[rev-vdW-DF2] rock-salt SrO in Fm-3m, -1.6% uniaxial strain along [111]: mean atomic volume = 17.4 Å³ per atom; vs experimental value: unstrained SrO (Fm-3m): volume 17.19 Å³/atom (298 K, diffraction)
[HSE06+D3(BJ)] BiSb3Te6 in Cm (remark: doubtful: it includes the strain energy of another functional's geometry): mixing enthalpy with respect to P-3m1 Sb2Te3 and P-3m1 Bi2Te3 = 1.552 meV/atom